GFN1-xTB (tight binding) run on 3R-S₂W (R3m, no. 160), +2.4% strain applied along the [1-100] axis (remark: doubtful: it relaxed to a cell whose proportions differ from the given one's by over 8%) finished: calculated lowest direct band-gap energy E_dir = 1.928 eV [measured: unstrained S2W (3R, R3m): smallest direct gap 2.06 eV (77 K, A exciton transition energy, exciton binding not added)]
PBEsol run on C₃Si₅ (I-42m, no. 121), [001] axis strained by +3%, remaining dimensions unchanged finished: calculated lowest direct band-gap energy E_dir = 0.164 eV
PBE0-1/3 run on Al₂InNP₂ (Imm2, no. 44), (001) in-plane biaxial strain of +3% finished: calculated lowest direct band-gap energy E_dir = 2.948 eV
PBE0+SOC run on Li2Ga2SeTe3 (C2) finished: calculated lowest direct band-gap energy E_dir = 3.059 eV
HSE06+D3(BJ) run on HIOZr (R-3m, no. 166), using the ThOHI cell parameters finished: calculated lowest direct band-gap energy E_dir = 3.445 eV
LDA run on H₄SY₂ (R-3m, no. 166) finished: calculated lowest direct band-gap energy E_dir = 0.803 eV
PBEsol run on Al₂N₃Sc (P3m1, no. 156), pressure: 8 GPa finished: calculated lowest direct band-gap energy E_dir = 3.027 eV
r2SCAN+rVV10 run on AlBCu₂Se₄ (I-4, no. 82) finished: calculated lowest direct band-gap energy E_dir = 1.807 eV
B3PW91 run on Ag₂CsKO₄ (C2, no. 5) finished: calculated lowest direct band-gap energy E_dir = 3.398 eV
TASK run on AlAsIn₃Sb₃ (Cm, no. 8) finished: calculated lowest direct band-gap energy E_dir = 0.897 eV
HSE06 run on CdSe₂Zn (P-4m2, no. 115) finished: calculated lowest direct band-gap energy E_dir = 1.767 eV [measured: CdSe2Zn (alloy, F-43m): band gap 2.1 eV (experimental value quoted from Adachi's 2009 compilation)]
DD-PBE0+SOC run on AcHgIO₆ (P312, no. 149), (0001) in-plane biaxial strain of -1.5% finished: calculated lowest direct band-gap energy E_dir = 4.104 eV
evGW0@r2SCAN run on Mg₂STe (I-42d, no. 122) finished: calculated lowest direct band-gap energy E_dir = 4.169 eV
GW (G0W0@r2SCAN) run on Al₂GaN₃ (Immm, no. 71), (010) in-plane biaxial strain of +0.75% finished: calculated lowest direct band-gap energy E_dir = 4.356 eV [measured: Al2GaN3 (alloy, P63mc): band gap 4.87 eV (film, optical transmittance and reflectance)]
evGW0@r2SCAN run on GeHInSr (P3m1, no. 156) finished: calculated lowest direct band-gap energy E_dir = 1.253 eV
HSE06 run on LiGaC (F-43m) finished: calculated lowest direct band-gap energy E_dir = 2.839 eV